DFT results

[AM05+U] ordered ZnSe0.4Te0.6 in I-4m2: hole mass (harmonic mean over directions) = 0.246 m_e
[r2SCAN] D022 tantalum trialuminide in I4/mmm, -1% axial strain in the [110] direction: volume = 15.5 Å³/atom; vs experimental value: unstrained TaAl3 (I4/mmm): volume 15.75 Å³/atom (293 K, diffraction)
[optB86b-vdW] ordered Co2Sb0.75As0.25 in P4mm, nonmagnetic calculation (remark: doubtful): density of states within about 0.4 eV of the Fermi level = 1.482 states/eV per atom
[r2SCAN] CoNiAl2 in P21, external pressure of 3 GPa: density of states within about 0.2 eV of the Fermi level = 0.723 states/eV per atom